First-principles data

## NbSi3C4 [P3m1], Ta(Nb) defect, 1-in-4 replacement
PET-OMat-S (machine-learned potential) results
remark: doubtful: the cell isn't fully relaxed
substitution energy: -0.25 eV

## 1T-hafnium(IV) selenide [P-3m1]
r2SCAN+D3(BJ) results
unit-cell edge length a: 3.752 Å
c lattice constant: 6.209 Å
experiment: a = 3.748 Å (CdI2 type)

## MnMgBaO3 [C2], Li(Mg) defect, 1-in-6 replacement
GGA-PBE results
remark: doubtful
total spin moment per cell: 0.241 μ_B
largest local magnetic moment (spin contribution): 4.207 μ_B

## ordered Sn0.25Si0.75 [R3m], (11-20)-oriented surface, hydrogen-terminated film, 6.1 Å thick
GGA-PBE results
surface energy referenced to the bulk and molecular H2: 0.113 J/m^2

## ordered Ga0.2Al0.8P [Cm], neutral V(P) defect (site 2 of 5), 30 atoms per supercell
PBE0 results
remark: doubtful
total spin moment per cell: 1 μ_B

## GeSiO4 [Cmmm], (010) surface, 9.2 Å film
DFT-LDA results
ionization potential: 7.83 eV

## SnSi5Ge6 [P31m], P(Ge) defect (site 3 of 3), 1-in-18 replacement
GGA-PBE results
remark: doubtful
substitution energy: 0.22 eV

## polar orthorhombic hafnium(IV) oxide [Pca2_1], (100)-oriented surface, 7.8 Å thick layer
GGA-PBEsol results
calculated smallest valence-to-conduction band gap at the same k-point: 4.125 eV
experiment: bulk HfO2 (monoclinic, P21/c): smallest direct gap = 5.61 eV (powder, 300 K, diffuse reflectance)

## ordered Si0.5Ge0.5 [P6_3mc], (10-10)-oriented surface, hydrogen-terminated film, 10.2 Å thick
r2SCAN meta-GGA results
calculated smallest valence-to-conduction band gap at the same k-point: 0.971 eV

## wurtzite magnesium telluride [P6_3mc], (10-10)-oriented surface, 11.9 Å thick layer
LAK results
ionization potential: 6.12 eV

## LuNaO2 [I4_1/amd]
GGA-PBE results
unit-cell edge length a: 4.514 Å
ρ_calc: 7.511 g/cm3
mean nearest-neighbour distance: 2.224 Å
minimum nearest-neighbour distance: 2.207 Å

## SnGe3 [P-3m1], (10-10) surface, 3.6 Å film, hydrogen-capped
DFT-LDA results
electron affinity: 3.38 eV